DFT results

vdW-DF3-opt2 gives a phosphorus atom occupying a selenium lattice site (P_Se) in PbSe₂ in I4/mcm, no. 140 (1 out of 16) (remark: doubtful) a substitution energy of 0.9 eV.

DFT-HSE06 gives the (001) face of NaIBr₃ in P1̄, no. 2 (slab thickness = 16.1 Å) an electron affinity of 4.6 eV.

r2SCAN+rVV10 gives the (110) face of Ti₄FeRh in P4/mmm, no. 123 (slab thickness = 6.4 Å) a density of states within about 0.2 eV of the Fermi level of 1.095 states/eV per atom.

DFT-r2SCAN predicts that the (010) surface of Au2GaSn2 in Cmc21 (6.5 Å film) has a density of states within about 0.2 eV of the Fermi level of 0.255 states/eV per atom.

B1WC predicts that a zirconium atom occupying a tantalum lattice site (Zr_Ta) (site 2 of 2) in BiTaO₄ in P1̄, no. 2 (1 out of 4) has a calculated widest gap near the Fermi level of 2.836 eV and a calculated gap between filled and empty levels of 0.000 eV. In the lab, undoped BiTaO4 (P-1) shows a band gap of 2.77 eV (powder, UV-visible diffuse reflectance).

r2SCAN+SOC predicts that the (100) face of Y₂Pd₂In in P4/mbm, no. 127 (slab thickness = 7.7 Å) (remark: doubtful) has a density of states within about 0.2 eV of the Fermi level of 0.610 states/eV per atom.

optB88-vdW predicts that a ruthenium atom occupying a tantalum lattice site (Ru_Ta) in 2H-TaSe₂ (1 out of 8) (remark: doubtful: it includes the strain energy of another functional's geometry) has a substitution energy of 0.7 eV.

DFT-HSE06 gives the (112̄0) face of KGdS₂ in R3̄m, no. 166 (slab thickness = 8.1 Å) an ionization potential of 5.1 eV.

r2SCAN+D3(BJ) gives Pt5S4Se6 in P-3m1 a lattice constant a of 3.651 Å and a lattice constant c of 26.16 Å.

DFT-r2SCAN gives the (100) surface of NiSi2P3 in Imm2 (5.2 Å film) a density of states within about 0.2 eV of the Fermi level of 0.372 states/eV per atom.

DFT-PBEsol gives a nickel atom occupying a cobalt lattice site (Ni_Co) in MoCoGa in F4̄3m, no. 216 (1 out of 8) (remark: doubtful) a substitution energy of 0.5 eV.

WC predicts that a neutral missing copper atom (v_Cu) in TiNi₄Cu in F4̄3m, no. 216 (24-atom host supercell, chemical potentials taken from the elemental phases) (remark: doubtful: it includes the strain energy of another functional's geometry) has a defect formation energy of 2.0 eV.

AM05 predicts that YFeSi in P4/nmm (remark: doubtful: it includes the strain energy of another functional's geometry) has an energy of formation of -0.7 eV per atom.

r2SCAN+SOC predicts that the (112̄0) face of Ti₂Ru₄PtAl₃ in R3m, no. 160 (slab thickness = 6.4 Å) (remark: doubtful: it includes the strain energy of another functional's geometry) has a surface energy of 2.6 J/m².

HSE12s gives a neutral missing copper atom (v_Cu) (site 3 of 6) in Cu₁₁Ga₃ in Pm, no. 6 (28-atom supercell) a density of states within about 0.4 eV of the Fermi level of 0.242 states/eV per atom.

DFT-r2SCAN gives Ra₂CaSeO₆ in Fm3̄m, no. 225 an energy of formation of -2.3 eV per atom.

WC gives the (110) surface of VGeO4 in I41md (8.9 Å film) a net moment of 0.2 μB per atom.

OFR2 predicts that SrCdAsI in R3̄m, no. 166 has a hole mass (harmonic mean over directions) of 0.325 m_e.

DFT-r2SCAN predicts that a neutral missing platinum atom (v_Pt) in MgScRhPt in F4̄3m, no. 216 (32-atom supercell) has a mean outward shift of the defect site's first shell of neighbours of -0.048 Å and a largest shift of a host atom of 0.088 Å.

revTPSS predicts that Mo₃PtSe₂S₂Te₄ in Cm, no. 8 (remark: doubtful: it includes the strain energy of another functional's geometry) has an energy of formation of -0.4 eV per atom.

DFT-r2SCAN gives ZrRuP in P31m, no. 157 a lattice constant a of 6.449 Å and a lattice constant c of 3.806 Å.

DFT-HSE06 gives a slab cut parallel to the (100) plane of Mg₂Ir₃Zn₆ (film thickness ~9 Å, plane indexed on the ordered lattice, Cd replacing the outermost Mg atoms) a calculated band gap of 0.0 eV.

MACE-MPA-0 (machine-learned potential) predicts that the (100) face of Zr₄NiCu in I422, no. 97 (slab thickness = 9.8 Å) has a surface energy of 1.7 J/m².

HISS gives the (100) face of Ti₆RhCu in I4/mmm, no. 139 (slab thickness = 6.4 Å) (remark: doubtful: it includes the strain energy of another functional's geometry) a surface energy of 2.0 J/m².